Benchmark for LiDyO2 (P21/c)

Volume
- calculated, DFT (r2SCAN): 12.93 Å³/atom
- calculated, hybrid DFT (HSE06): 12.95 Å³/atom
- expt.: 13.18 Å³/atom (diffraction)